Ru2Al3 [P-3m1] was studied in AM05, where its average volume per atom equals 15.2 Å³ per atom.

AlGa3N2P2 [Cm, No. 8] was studied in r²SCAN, where its ΔE_f equals -0.49 eV atom⁻¹.

Within MACE-MPA-0 (machine-learned potential), SnPdPtMg [Pmmm, No. 47] is found to have a lowest ω_opt(Γ) (< 0 if imaginary) of 51.92 cm^-1.

Within DD-RSH-CAM, PdLiRbF6 [P312, No. 149] is found to have a computed bandgap of 9.27 eV.

Within r²SCAN, Al4NPAs2 [P-42m] is found to have an average volume per atom of 18.4 Å³ per atom.

Within r²SCAN, NiYLiSi [F-43m, No. 216] is found to have a lowest ω_opt(Γ) (< 0 if imaginary) of 164.3 cm^-1.

Within M06-HF, CsInO2 [R-3m] (on the lattice of RbInO2) is found to have a computed min. direct gap of 11.19 eV.

Within r²SCAN, Pb2GeSi9 [P3m1, No. 156] is found to have an average volume per atom of 23.1 Å³ per atom.

Within r²SCAN, bct In ((100) biaxial strain, ε = +3%) is found to have an electronic density of states near the Fermi level (within about 0.2 eV) of 0.419 states/eV per atom, a mean Fermi velocity ⟨v_F⟩ of 15.97 10⁵ m/s, an orientationally averaged unscreened plasma frequency of 10.39 eV, a (ρλ)_avg over directions of 7.449 10⁻¹⁶ Ω m² and an average of the two in-plane principal stresses (tension taken as positive) of 1.838 GPa. Measurements on unstrained In (I4/mmm) find a plasma energy of 10.9 eV (unrestricted Drude plus two-Lorentz fit).

chalcopyrite ZnSiP2 was studied in HSE06, where its ΔE_f equals -0.39 eV atom⁻¹. Measurements on it find a formation enthalpy of -123.9 kJ/mol.

Within GGA-PBEsol, Ga5P4Sb [Imm2] (+1% biaxial strain in the (100) plane) is found to have a computed bandgap of 0.49 eV.

Zr2La3N4 [P-3m1, No. 164] was studied in PET-OMAD-S (machine-learned potential) (remark: without LO-TO splitting), where its highest-frequency Γ mode without LO–TO splitting equals 496 cm^-1.